First-principles data

compound; space group; functional; result; measured
FeSn2; Fddd; r2SCAN meta-GGA; average volume per atom 19.7 Å3/atom; FeSn2 (I4/mcm): volume = 18.92 Å³/atom (295 K, diffraction)
La2C2Bi; C2/c; r2SCAN meta-GGA; "EFG Vzz (Bi) 4.25 ×10²¹ V/m²; EFG asymmetry parameter η at the Bi site 0.28; absolute value of the nuclear quadrupole coupling constant of bismuth 43.4 MHz; highest Bi NQR frequency 7.18 MHz"; -